DFT results

| Crystal | Space group | System | Functional | Remark | Result | measured |
|---|---|---|---|---|---|---|
| Zr<sub>2</sub>N<sub>2</sub>O | I4/mmm, no. 139 | - | LDA | doubtful: it includes the strain energy of another functional's geometry | E<sub>f</sub> -2.4 eV atom⁻¹ | - |
| SrTiO3 | R3m | - | GW (G0W0 from PBE) | - | calculated bandgap energy 3.5 eV | SrTiO3 (Pm-3m): band gap 3.2 eV (298 K) |
| InGaAlSb3 | P3m1 | - | PET-OMat-S (machine-learned potential) | - | elastic constant C<sub>44</sub> 19.13 GPa; Poisson's ratio (Voigt–Reuss–Hill average) 0.276; estimated Vickers hardness (empirical correlation) 3.343 GPa; longitudinal wave speed c<sub>L</sub> in a polycrystal 3.800 km s⁻¹; transverse sound velocity v<sub>t</sub> of the polycrystalline aggregate 2.115 km s⁻¹; θ<sub>D</sub> from elastic constants 220.3 K | - |
| delta-TiCu | - | +3.6% uniaxial strain parallel to [100] | vdW-DF-cx | - | calculated bandgap energy 0.0 eV | - |
| LiMoP<sub>2</sub>O<sub>8</sub> | P2<sub>1</sub>/c, no. 14 | -1.5% uniaxial strain parallel to [100] | PBE | - | lattice parameter a 4.996 Å; b 8.397 Å; c 8.100 Å; density ρ 3.273 g/cm3; ⟨d<sub>NN</sub>⟩ 1.591 Å; shortest O nearest-neighbour distance 1.481 Å | - |
| AgFeF<sub>4</sub> | Cmmm, no. 65 | under uniaxial strain of -1.5% in the [100] direction, other dimensions fixed | PBEsol | - | max. atomic spin moment m<sub>s</sub> 3.953 μ_B; elastic strain energy 1.989 meV/atom; uniaxial normal stress (compression negative) -2.400 GPa | - |
| ScFeCl<sub>6</sub> | - | sheet, +2% in-plane biaxial strain | rSCAN | - | magnetic moment per atom 0.6 μ_B/atom | - |
| delafossite PdCoO2 | R-3m | -4.5% uniaxial strain along [1-100], other dimensions held | PBEsol | - | mean carrier speed at the Fermi energy 5.522 10⁵ m/s; elastic strain energy 23.32 meV/atom; uniaxial normal stress (compression negative) -16.74 GPa | - |
| MnP-type NiGe | - | +0.8% uniaxial strain parallel to [100] | r2SCAN | - | average volume per atom 13 Å³ per atom | unstrained NiGe (Pnma): volume 13.40 Å³/atom (diffraction) |
| Cu3Si | P-6m2 | - | MACE-MPA-0 (machine-learned potential) | - | average volume per atom 12 Å³ per atom | - |
| ordered Mg<sub>0.5</sub>Zn<sub>0.5</sub>O | P-1, no. 2 | - | LDA | - | average volume per atom 9 Å³ per atom | - |
| wurtzite InAs | P63mc | +2.4% biaxial strain in the (11-20) plane, other dimensions held | LDA | - | ⟨d<sub>NN</sub>⟩ 2.647 Å; shortest In nearest-neighbour distance 2.647 Å; distance from indium to the furthest atom in its first coordination sphere 2.672 Å | - |
| Au3Cu | Pm-3m | +0.5% biaxial strain in the (001) plane | PBE | doubtful | DOS near E<sub>F</sub> (about ±0.2 eV) 0.263 states/eV per atom | - |
| Ni | - | -1.5% biaxial strain in (111), no Poisson relaxation | r2SCAN | - | DOS near E<sub>F</sub> (about ±0.2 eV) 1.232 states/eV per atom; mean carrier speed at the Fermi energy 3.546 10⁵ m/s; electron spin polarization in an energy window around E<sub>F</sub> -77.05 %; max. atomic spin moment m<sub>s</sub> 0.710 μ_B | unstrained Ni (fcc, Fm-3m): ordered moment 0.6 μB (for Ni, 0 K, neutron diffraction) |
| CaAl<sub>2</sub>HfO<sub>6</sub> | R32, no. 155 | under an applied pressure of 7.5 GPa | PBE | - | average volume per atom 10 Å³ per atom | - |
| MnTe | P6<sub>3</sub>/mmc, no. 194 | under an applied pressure of 0.5 GPa | PBEsol | - | lattice parameter a 3.973 Å; c 6.212 Å; density ρ 7.140 g/cm3; ⟨d<sub>NN</sub>⟩ 2.770 Å; shortest Mn nearest-neighbour distance 2.770 Å; distance from manganese to the furthest atom in its first coordination sphere 3.106 Å | MnTe (hexagonal alpha (NiAs type), P63/mmc) at ambient pressure: a = 4.148 Å (powder XRD refinement); MnTe (α, NiAs type, P63/mmc) at ambient pressure: density 6.062 g/cm³ (298 K, X-ray unit cell volume) |
| MoRh | P-6m2 | - | PBEsol | - | density ρ 11.51 g/cm3; ⟨d<sub>NN</sub>⟩ 2.713 Å; lattice parameter a 2.742 Å; c 4.407 Å; average distance from the Rh site to its 12 nearest neighbors 2.727 Å | - |
| stishovite (SiO<sub>2</sub>) | P4<sub>2</sub>/mnm, no. 136 | - | LDA | - | average volume per atom 8 Å³ per atom | volume 7.75 Å³/atom (diffraction) |
| Al<sub>5</sub>NP<sub>4</sub> | Imm2, no. 44 | - | PET-OMAD-S (machine-learned potential) | - | average volume per atom 18 Å³ per atom | - |
| BiAsS3 | - | sheet | PET-OMat-S (machine-learned potential) | - | E<sub>f</sub> -0.2 eV atom⁻¹ | - |
| Sr<sub>2</sub>ZrMnO<sub>6</sub> | P4/mmm, no. 123 | - | PET-OMat-S (machine-learned potential) | not the ground state | min. optical phonon freq. at Γ (imag. as negative) -139.2 1/cm | - |
| Co<sub>6</sub>GeSi<sub>5</sub> | Pmm2, no. 25 | - | SevenNet-l3i5 (machine-learned potential) | - | K<sub>0</sub> 173 GPa | - |
| W<sub>2</sub>TeO<sub>9</sub> | P4/mmm, no. 123 | - | PET-OMat-S (machine-learned potential) | - | average volume per atom 14 Å³ per atom | - |
| cubic antiperovskite Ba<sub>3</sub>NBi | - | - | PBEsol | - | average volume per atom 33 Å³ per atom | - |
| TiGe | F-43m, no. 216 | at the lattice parameters of SnGe | HSE06 | - | calculated bandgap energy 0.9 eV | - |
| cubic PbTiO<sub>3</sub> | Pm-3m, no. 221 | under an applied pressure of 4 GPa | PBE0 | - | calculated bandgap energy 3.4 eV | - |
| TaTiS<sub>3</sub>Te | P3m1, no. 156 | - | PBEsol | doubtful: it includes the strain energy of another functional's geometry | E<sub>f</sub> -1.0 eV atom⁻¹ | - |
| InGaNAs | P3m1, no. 156 | -1.2% uniaxial strain parallel to [11-20] | PBEsol | - | average volume per atom 19 Å³ per atom | - |
| Ga<sub>2</sub>AlBN<sub>4</sub> | Cm, no. 8 | under an applied pressure of 4.5 GPa | r2SCAN | - | conduction-band effective mass 0.29 m0 | - |
| ordered Mg<sub>0.2</sub>Zn<sub>0.8</sub>S | R3m, no. 160 | - | r2SCAN+D3(BJ) | - | conduction-band effective mass 0.21 m0 | - |
| ordered W<sub>0.5</sub>Mo<sub>0.5</sub>SSe | P-6m2, no. 187 | -4.5% equibiaxial strain in (0001) | GFN1-xTB (tight binding) | - | elastic strain energy 48.92 meV/atom; mean biaxial stress (tension positive) -10.37 GPa | - |
| ordered Si<sub>0.5</sub>Ge<sub>0.5</sub> | R3m, no. 160 | - | LDA | - | average volume per atom 21 Å³ per atom | - |